| Formula | Space group | System | Method | Average volume per atom [Å3/atom] | measured |
|---|---|---|---|---|---|
| Al<sub>2</sub>Zr<sub>5</sub>C<sub>3</sub> | R-3m | - | SevenNet-l3i5 (machine-learned potential) | 17 | - |
| Tc (technetium) | Im-3m | - | PW91 | 15 | Tc (P63/mmc): volume 14.30 Å³/atom (diffraction) |
| MoZr<sub>2</sub>Ti<sub>2</sub>C<sub>5</sub> | R3m | ε<sub>biax</sub> = +3% in the (0001) plane | MACE-MPA-0 (machine-learned potential) | 12 | - |
| WSiC<sub>2</sub> | P3m1 | ε<sub>biax</sub> = -1.2% in the (10-10) plane | PET-MAD-S 1.6 (machine-learned potential) | 11 | - |
| WV | Cmmm | - | revPBE | 15 | - |
| ordered Hf<sub>0.75</sub>Zr<sub>0.25</sub>O<sub>2</sub> | Amm2 | ε<sub>biax</sub> = +0.75% in the (010) plane | DFT-PBEsol | 11 | - |
| ordered Sn<sub>1.5</sub>Ge<sub>0.5</sub>C | I-4m2 | - | DFT-PBEsol | 20 | - |
| AlGa<sub>2</sub>N<sub>3</sub> | P6<sub>3</sub>mc | - | DFT-PBEsol | 11 | - |
| SnZn | I-4m2 | - | DFT-PBEsol | 22 | - |
| Zr<sub>3</sub>Hf<sub>4</sub>N<sub>7</sub> | R-3m | - | DFT-r2SCAN | 12 | - |
| ordered RuCl2.5Br0.5 | Amm2 | +3% isotropic strain within the (001) plane | PBE+D3(BJ) | 24 | - |
| ordered Sn<sub>0.4</sub>Si<sub>0.1</sub>Ge<sub>0.5</sub> | R3m | - | DFT-r2SCAN | 27 | - |